Computed values

With optB88-vdW, we obtain for monoclinic ordered Sn0.25Ge0.75S0.5Se0.5 in Pm an electron effective mass m* of 0.38 m0. Calculations on delta′-NbN in P63/mmc (+1% uniaxial strain along [0001]) with optB88-vdW yield a cell volume per atom of 10.8 A^3/atom. As measured, unstrained NbN (P63/mmc) has a volume of 10.55 Å³/atom (diffraction). With DFT-PBE, we obtain for WMo7N8 in P3m1 (-1.5% biaxial strain in the (0001) plane) a lattice parameter along the a axis of 5.658 Å, a c-axis lattice parameter of 5.719 Å, a density ρ of 10.13 g/cc, an average nearest-neighbour interatomic distance of 2.141 Å, a d_min(N–first shell) of 2.120 Å and a longest N bond length in the first coordination shell of 2.213 Å. Calculations on monoclinic CoPtNi2Si4 in Pm with DFT-r2SCAN yield a cell volume per atom of 12.6 A^3/atom. Calculations on trigonal VSnSe4 in P-3m1 with PBE+D3(BJ) yield a lattice parameter along the a axis of 3.650 Å, a c-axis lattice parameter of 11.64 Å, a density ρ of 6.004 g/cc and an average nearest-neighbour interatomic distance of 2.613 Å. Calculations on CaFCl in P4/nmm with SevenNet-l3i5 (machine-learned potential) yield a formation enthalpy of -3.20 eV per atom. With DFT-PBEsol, we obtain for monoclinic ordered Si0.5Sn0.5 in Cm (+1% isotropic strain within the (010) plane) a lattice parameter along the a axis of 14.25 Å, a b-axis lattice constant of 4.183 Å, a c-axis lattice parameter of 7.392 Å, a density ρ of 4.492 g/cc, an average nearest-neighbour interatomic distance of 2.525 Å and a d_min(Si–first shell) of 2.422 Å. Calculations on a 2D slab of BiAs3Se3Te3 with rSCAN yield a formation enthalpy of -0.07 eV per atom. Calculations on Sr2TiVO6 in P4/mmm with DFT-r2SCAN yield a net spin moment of 0.10 μB/atom. With DFT-PBEsol, we obtain for monoclinic CuFeV2O7 in C2 (under biaxial strain of +2.4% in the (010) plane, other dimensions fixed) a net spin moment of 0.45 μB/atom. With WC, we obtain for tetragonal ordered YSc0.5In0.5N2 in I4/mmm a hole effective mass (harmonic mean over directions) of 0.248 m0. With PET-OMat-S (machine-learned potential), we obtain for trigonal trimagnesium diantimonide in P-3m1 a cell volume per atom of 26.5 A^3/atom. When it is measured, the volume is 26.18 Å³/atom (diffraction). With DFT-PBEsol, we obtain for rhombohedral SrAl2HfO6 in R32 a cell volume per atom of 10.2 A^3/atom. With TPSS, we obtain for a 2D slab of ScSbSe2Te (+0.5% in-plane biaxial strain) (remark: doubtful) an ionisation energy of 4.78 eV. Calculations on NaVO2 in C2/m (+1.6% biaxial strain in the (100) plane) with DFT-PBEsol yield a density of states within about 0.4 eV of the Fermi energy of 0.578 states/eV per atom, a maximum spin magnetic moment on a single atom of 1.475 μB, an energy difference ΔE with respect to the unstrained lattice of 3.701 meV per atom and an average in-plane stress (tensile positive) of 3.882 GPa. As measured, unstrained NaVO2 (C2/m) has an ordered moment of 0.98 μB (powder, for V). With WC, we obtain for tetragonal ordered Hf0.5Ti0.5C in P4/mmm a density of states within about 0.2 eV of the Fermi energy of 0.151 states/eV per atom and an average electron speed at the Fermi level of 5.167 10⁵ m/s.